Computed values

According to PBEsol, IrNiGaBi (Pmn2<sub>1</sub>) has a computed band gap of 0.00 eV.
According to PW91, a (1 1 0) slab of lithium metaborate (LiBO<sub>2</sub>) (I-42d) (7.4 Å film) has a computed band gap of 5.40 eV. In the lab, bulk LiBO2 (P21/c) shows an optical gap of 7.56 eV (vacuum-UV transmission cutoff).
According to HSE06, a (11-20) slab of lutetium(III) fluoride (LuF<sub>3</sub>) (P-3m1) (3.9 Å film) has a computed band gap of 9.56 eV.
According to HSE06, the (11-20) surface of HgZnSeTe (R3m) (6.5 Å film) has a computed band gap of 1.80 eV.